According to LDA, rhombohedral ordered Ga0.5Al0.5Sb (R3m) (uniaxial strain ∥ [0001]: -2.25%) (remark: without LO-TO splitting) has a maximum zone-center phonon frequency (no LO-TO splitting) of 334 cm-1. At the PBEsol level, hexagonal niobium monophosphide (P-6m2) (+1.5% equibiaxial strain in (0001), other strain components zero) (remark: without LO-TO splitting) shows a maximum zone-center phonon frequency (no LO-TO splitting) of 358 cm-1. In the lab, unstrained NbP (non-centrosymmetric body-centred tetragonal (NbAs type), I41md) shows a highest zone-centre phonon of 389.2 cm⁻¹ (single crystal, 300 K, polarized micro-Raman). At the PET-OMAD-S+D3(BJ) (machine-learned potential) level, tetragonal KMgScN2 (P-4m2) (uniaxial strain ∥ [001]: +0.8%) (remark: without LO-TO splitting) shows a maximum zone-center phonon frequency (no LO-TO splitting) of 527 cm-1. According to LDA, CuZr (Pm-3m) (+3% biaxial strain in the (111) plane) (remark: without LO-TO splitting) has a maximum zone-center phonon frequency (no LO-TO splitting) of 184 cm-1. At the PET-OMAD-S (machine-learned potential) level, Bi8Se3S (P3m1) (remark: without LO-TO splitting) shows a maximum zone-center phonon frequency (no LO-TO splitting) of 210 cm-1. At the MACE-MPA-0 (machine-learned potential) level, tetragonal Ba2ZrSnO6 (P4/mmm) (remark: without LO-TO splitting) shows a maximum zone-center phonon frequency (no LO-TO splitting) of 687 cm-1. According to PET-OMAD-S (machine-learned potential), trigonal In2GaN3 (P-3m1) ((10-10) biaxial strain, ε = +2.25%) (remark: without LO-TO splitting) has a maximum zone-center phonon frequency (no LO-TO splitting) of 523 cm-1. At the AM05 level, hexagonal ordered Si0.5Ge0.5 (P-6m2) (remark: without LO-TO splitting) shows a maximum zone-center phonon frequency (no LO-TO splitting) of 462 cm-1. When Si0.5Ge0.5 (diamond-type random alloy, Fd-3m) is measured, the highest zone-centre phonon is 490 cm⁻¹ (film, 300 K, Raman scattering).